rhombohedral tristrontium dibismuthide (Sr3Bi2) [R-3c], neutral interstitial hydrogen atom, 30-atom cell by HSE06 (remark: doubtful) => calculated width of the largest electronic gap close to EF 0.506 eV
tetragonal In2Rh [P4/mmm], palladium atom occupying a rhodium lattice site, 1 in 8 by vdW-DF3-opt2 => mean density of states in a window of roughly ±0.4 eV centred on EF 0.504 states/eV per atom
hexagonal Zn6Au6Ca [P6/mmm], neutral gold antisite on the zinc site, 39-atom cell by SG4 => mean density of states in a window of roughly ±0.4 eV centred on EF 0.326 states/eV per atom
Ir3CuAl4 [P4/mmm], neutral Ir vacancy (site 1 of 2), 32-atom cell by r2SCAN => mean outward relaxation of the nearest neighbours around the defect -0.084 angstrom, largest displacement magnitude among host-lattice atoms 0.084 angstrom
triclinic Ti2Ag3LiK4S8 [P1] by PBEsol => 50th-percentile optical transition energy 3.566 eV, formation energy referenced to the P1 phases of K2Ag2TiS4 and K2Li2TiS4 -9.125 meV per atom
monoclinic Bi2ScSeS3Cl [Cm] by PET-OMat-S (machine-learned potential) (remark: doubtful: it relaxed to a cell whose proportions differ from the given one's by over 8%) => θD^el 204.8 K
CdGaSbSe [R3m], S substituting for Sb, 1 in 13 by HSE06 (remark: doubtful) => substitutional energy 0.2 eV
orthorhombic V3B4 [Immm] by LDA => mean density of states in a window of roughly ±0.2 eV centred on EF 0.416 states/eV per atom
monoclinic gallium vanadate (GaVO4) [C2/m], (0 0 1)-oriented surface, 18.6 Å film by HISS => conduction band minimum below the vacuum level 4.2 eV
orthorhombic InSc2N [Cmcm] by MS-PBEl => mean density of states in a window of roughly ±0.4 eV centred on EF 0.527 states/eV per atom
monoclinic Mo3TiGe8 [Pm] by PBEsol => V/N 16 Å³/atom
SnGe4Si7 [P3m1], neutral Si vacancy (site 2 of 7), 36-atom cell, from the pure elements by HSE06 (remark: doubtful: it includes the strain energy of another functional's geometry) => formation energy 1.5 eV
KRb2Ag3O6 [P2/m] by revTPSS (remark: doubtful: it includes the strain energy of another functional's geometry) => ΔHf -0.6 eV atom⁻¹
Sc3SnO [Pm-3m], C substituting for O, 1 in 8 by PBEsol => substitutional energy 3.7 eV
MgBeSe2 [Cm], (010) surface, 3.8 Å film by PBEsol => E_surf 0.4 J/m²
gamma-MnO2 [C2/m] by r2SCAN+rVV10 (remark: not the ground state) => V/N 10 Å³/atom [experiment: volume 9.73 Å³/atom (diffraction)]
tetragonal UCaLiF8 [I-4] by SOGGA11-X => calculated occupied-unoccupied gap 6.702 eV, maximum local spin moment 1.004 Bohr magnetons
SrGaSi [P-6m2], Ni substituting for Ga, 1 in 8 by r2SCAN => substitutional energy -0.4 eV
hexagonal IrB3 [P6_3/mmc], neutral boron monovacancy (4-fold site), 32-atom cell by mTASK => mean density of states in a window of roughly ±0.4 eV centred on EF 0.381 states/eV per atom
fluorite-type PtAl2 [Fm-3m], Ge substituting for Pt, 1 in 16 by r2SCAN+SOC (remark: doubtful) => substitutional energy 2.0 eV
cubic K2SiH6 [Fm-3m], F substituting for H, 1 in 24 by r2SCAN => a-axis lattice constant 7.766 angstrom, mean dopant–nearest-neighbour distance 1.793 angstrom, ΔV_atom/V_atom 0.744 %
monoclinic GaAl3In2P4As2 [C2] by r2SCAN+SOC => harmonic average of the effective mass of holes over crystal directions 0.259 m_e, formation energy referenced to the Imm2 phases of InAl2P2As and InGa2P2As 3.579 meV per atom
trigonal WTa2Se4Te2 [P3m1], neutral selenium monovacancy (site 3 of 4), 36-atom cell, from the pure elements by SevenNet-l3i5 (machine-learned potential) (remark: doubtful: it includes the strain energy of another functional's geometry) => formation energy 2.4 eV
YbIr2 [Fd-3m], neutral Ir-on-Yb antisite, 24-atom cell, Ir-rich by HSE06 (remark: doubtful: it includes the strain energy of another functional's geometry) => formation energy 2.1 eV
BaAgCuSb2 [P4/nmm], (100) surface, 4.7 Å film by HISS => mean density of states in a window of roughly ±0.2 eV centred on EF 0.315 states/eV per atom
orthorhombic ScAsTe [Pnma], (0 1 0)-oriented surface, 3.9 Å film by r2SCAN => E_surf 0.6 J/m²
tetragonal GeSiC [I4_1md], (1 1 0)-oriented surface, 5.9 Å film by mBEEF (remark: doubtful: it includes the strain energy of another functional's geometry) => E_surf 1.8 J/m²
alpha-tungsten trioxide [P4/ncc], iridium atom occupying a tungsten lattice site, 1 in 8 by HSE06 => calculated width of the largest electronic gap close to EF 0.620 eV, calculated occupied-unoccupied gap 0.620 eV, total magnetic moment per cell 3 Bohr magnetons, maximum local spin moment 1.355 Bohr magnetons [experiment: undoped WO3 (P21/c): band gap 2.68 eV (bulk)]
hexagonal Ni6MnSb [P-6m2] by SevenNet-l3i5 (machine-learned potential) (remark: not the ground state) => ΔHf -0.1 eV atom⁻¹
rhombohedral SnMgGe2O6 [R3], isolated sheet, 1 layer by r2SCAN+rVV10 (remark: doubtful) => ionization potential (IP) 6.2 eV
FeSi-type AlPt, iron atom occupying a platinum lattice site, 1 in 16 by BEEF-vdW => mean density of states in a window of roughly ±0.4 eV centred on EF 0.311 states/eV per atom, DOS spin polarization near EF -23.64 %, total magnetic moment per cell 2.036 Bohr magnetons, maximum local spin moment 1.780 Bohr magnetons
monoclinic Y5CS5 [C2/m], (1 0 0)-oriented surface, 17.2 Å film by HSE12 => mean density of states in a window of roughly ±0.2 eV centred on EF 0.208 states/eV per atom